When the (100) face of C15 Fe2Gd (outermost layer a half-occupied layer of Gd, subsurface 2 Fe) is calculated with DFT-r2SCAN, the workfunction is 3.09 eV.

When the (101) face of scheelite-type calcium selenate (outermost layer Ca, subsurface O, from the bulk band edges) is calculated with DFT-HSE06, the E_vac − E_CBM is 1.93 eV.

We ran DFT-r2SCAN on the (100) surface of NaTi5Se8 [C2/m] (ending in Se over Ti) and found that its workfunction is 4.66 eV.

As measured, the (110) surface of ZnSe (F-43m) has an electron affinity of 4.12 eV ((110) face, photoemission ionisation energy minus band gap). When the (110) surface of zinc-blende ZnSe [F-43m] (ending in ZnSe over ZnSe, from the bulk band edges) is calculated with DFT-HSE06, the E_vac − E_CBM is 3.86 eV.